Calculated properties

Crystal & Symmetry & Method & Remark & Calculated E$_{g}$ [eV] & measured \\
\hline
Pb$_{5}$Zr$_{3}$Ti$_{2}$O$_{15}$ & Cm & HSE06 & - & 3.88 & - \\
TbRh2Si2 & I4/mmm & r²SCAN & 4f levels left out & 0.00 & - \\
La$_{3}$AsS$_{6}$ & Cmc2$_{1}$ & HSE06 & - & 2.70 & - \\
BaCr$_{2}$O$_{4}$ & Pmmn & HSE06 & - & 3.78 & - \\
ZnSc$_{2}$Se$_{4}$ spinel & - & HSE06 & - & 1.01 & band gap 1.35 eV (powder, diffuse reflectance) \\
Ag$_{8}$Cd$_{4}$Ge$_{3}$NbTe$_{12}$Se$_{4}$ & Cm & HSE06 & - & 0.50 & - \\
HgIn4As4Se & R3m & r²SCAN & - & 0.00 & - \\
Te2O3F2 & P-1 & HSE06+D3 & - & 4.77 & - \\
SrZnSnSe4 & Fdd2 & HSE06 & - & 2.71 & SrZnSnSe4 (orthorhombic): band gap 1.82 eV \\
Bi$_{7}$GaV$_{24}$O$_{72}$ & C2 & HSE06 & - & 3.65 & - \\
NbSe$_{3}$ & P2$_{1}$/m & r²SCAN+rVV10 & - & 0.00 & - \\
Ag2Ga2Se3S & C2 & r²SCANh & - & 1.69 & - \\